Calculated properties

TiB3O6 in C2/c
functional: DFT-HSE06
calculated E_g (direct): 3.43 eV

Li4Ca3Ge2N6 in C2/m
functional: DFT-HSE06
calculated E_g (direct): 3.87 eV
calculated E_g^SOC: 3.86 eV

magnesium aluminum selenide MgAl2Se4 in I-4, tetragonal
functional: DFT-HSE06
calculated E_g (direct): 3.79 eV
calculated E_g^SOC: 3.66 eV

calcium cadmium oxide Ca3CdO4 in I4/mmm, tetragonal
functional: DFT-HSE06
calculated E_g (direct): 4.09 eV
crystal density: 4.54 g/cm³

W7In8Se15S7 in P3, trigonal
functional: DFT-HSE06
calculated E_g (direct): 0.88 eV
calculated E_g^SOC: 0.70 eV

SnHgAg2Se3S in Cm, monoclinic
functional: DFT-HSE06
calculated E_g (direct): 0.60 eV
calculated E_g^SOC: 0.54 eV

Mg4Be6O25P6 in P23, cubic
functional: DFT-HSE06
calculated E_g (direct): 6.45 eV

orthorhombic FeGdO3
functional: DFT-HSE06
calculated E_g (direct): 3.63 eV
experiment: band gap 2.21 eV (powder, UV-vis absorption)

TiO2 in P41212
functional: DFT-r2SCAN
calculated E_g (direct): 2.57 eV
experiment: TiO2 (anatase, I41/amd): smallest direct gap 3.98 eV (experiment quoted from earlier work)

Hf2TaO2N3 in Cmcm
functional: DFT-HSE06
calculated E_g (direct): 3.04 eV
calculated E_g^SOC: 3.05 eV
crystal density: 9.44 g/cm³
decomposition energy ΔE_d (compound minus competing phases): 9 meV per atom

Si12B4C15 in I-43m, cubic
functional: DFT-HSE06
calculated E_g (direct): 0.89 eV
crystal density: 3.01 g/cm³
decomposition energy ΔE_d (compound minus competing phases): 74 meV per atom

t-VLaO4
functional: DFT-HSE06
calculated E_g (direct): 4.61 eV
calculated E_g^SOC: 4.58 eV
experiment: VLaO4 (monoclinic monazite, P21/c): band gap 3.5 eV (powder)

Li3CaMgPN4 in P21/m
functional: HSEsol
calculated E_g (direct): 3.69 eV
crystal density: 2.91 g/cm³
decomposition energy ΔE_d (compound minus competing phases): 51 meV per atom

Nb2RhSr2TlO9 in P-3m1, trigonal
functional: DFT-HSE06
calculated E_g (direct): 2.96 eV

Ni6O7 in P-3m1, trigonal
functional: r²SCAN+U
calculated E_g (direct): 2.89 eV

ordered Sb2Se1.5S1.5 in P21/m, monoclinic
functional: DFT-HSE06
calculated E_g (direct): 1.64 eV
calculated E_g^SOC: 1.48 eV
experiment: Sb2Se1.5S1.5 (alloy, Pnma): band gap 1.33 eV (nanostructure, optical absorption)

Mg3SeS2 in Cmcm, orthorhombic
functional: DFT-HSE06
calculated E_g (direct): 4.07 eV

CaHf7O15 in P1
functional: DFT-HSE06
calculated E_g (direct): 5.86 eV
calculated E_g^SOC: 5.83 eV

Ga2SbAsSe2 in P3m1, trigonal
functional: DFT-HSE06
calculated E_g (direct): 1.58 eV
calculated E_g^SOC: 1.48 eV

RbTaW2Se6 in P-62m
functional: DFT-HSE06
calculated E_g (direct): 1.54 eV

zinc tin nitride ZnSnN2 in Pmc21, orthorhombic
functional: DFT-HSE06
calculated E_g (direct): 1.31 eV
calculated E_g^SOC: 1.31 eV

WLaO4I in Pc, monoclinic
functional: r²SCAN+U
calculated E_g (direct): 1.64 eV

pyrite-type MgSe2 in Pa-3, cubic
functional: DFT-HSE06
calculated E_g (direct): 2.83 eV
calculated E_g^SOC: 2.62 eV

Cu2AgCs3Te2S in Cmcm, orthorhombic
functional: r²SCANh
calculated E_g (direct): 2.58 eV
crystal density: 4.18 g/cm³
decomposition energy ΔE_d (compound minus competing phases): 34 meV per atom